NaCrSe2 (R-3m) by GGA-PBEsol => largest atomic spin magnetic moment 2.822 Bohr magnetons [experimental value: ordered moment 2.3 μB (for Cr, neutron diffraction)]
ordered WS0.5SeTe0.5 (P3m1), neutral point defect Va_Se (site 1 of 2), 24-atom cell by rev-vdW-DF2 => calculated largest E_g near the Fermi energy 0.477 eV, calculated gap between the highest occupied and lowest unoccupied levels 0.477 eV
AgAl3 intermetallic (C2/m) by GGA-PBEsol => atomic volume 16 Å³/atom
MgZnCl4 (C2/m), sheet, 2 layers by PBE+D3 => calculated band-gap energy 4.5 eV
tantalum vanadium nitride (TaVN2) (P3) by DFT-LDA => electronic density of states near the Fermi level (within about 0.4 eV) 0.346 states/eV per atom
hafnium cobalt nickel silicide (HfCoNiSi2) (C2/m) by MACE-MPA-0 (machine-learned potential) => atomic volume 14 Å³/atom
RuPdGeSi (P21) by r2SCAN meta-GGA => electronic density of states near the Fermi level (within about 0.2 eV) 0.132 states/eV per atom
ordered PbSe0.6Te0.4 (C2/m) by HSE06 hybrid DFT => calculated largest E_g near the Fermi energy 0.789 eV, calculated gap between the highest occupied and lowest unoccupied levels 0.789 eV
Ta2HfSi6 (C222), (001) surface, 13.3 Å film by GGA-PBE => electronic density of states near the Fermi level (within about 0.2 eV) 0.441 states/eV per atom
C15 LuFe2 (Fd-3m), point defect Sc_Lu, 12.5% Sc by GGA-PBE => cell parameter a 7.115 Å, ⟨d_NN⟩ (dopant site, 16-fold coordination) 2.967 Å, relative change in mean atomic volume -0.933 %
WZ AlAs(11-20), 8.1 Å film by GGA-PBEsol => ionization potential (IP) 5.5 eV [experimental value: AlAs (F-43m): ionisation energy 6 eV]
MnFeAl2F10 (C2/m) by r2SCAN+rVV10 => largest atomic spin magnetic moment 4.142 Bohr magnetons
PbGeCl6 (P312) by HSE06@PBE => calculated band-gap energy 3.0 eV
ordered W0.5Mo0.5Se2 (Pmma), neutral point defect Mo_Se (next to 2 Mo and 1 W), 24-atom cell by rVV10 => average outward displacement of the defect's nearest neighbors -0.066 Å, maximum atomic displacement in the host lattice 0.072 Å
AlBN2 (P-4m2), Pb substituting for Al, 1 in 8 by HSE06 hybrid DFT => calculated largest E_g near the Fermi energy 2.637 eV, calculated gap between the highest occupied and lowest unoccupied levels 1.196 eV, total spin magnetic moment of the cell 1 Bohr magnetons, largest atomic spin magnetic moment 0.158 Bohr magnetons
ordered Mg0.5Zn0.5O(11-20) (R3m), 8.1 Å film by PBE0@PBE => calculated E_g^dir 4.548 eV [experimental value: Mg0.5Zn0.5O (alloy, P63mc): band gap 4.5 eV (film)]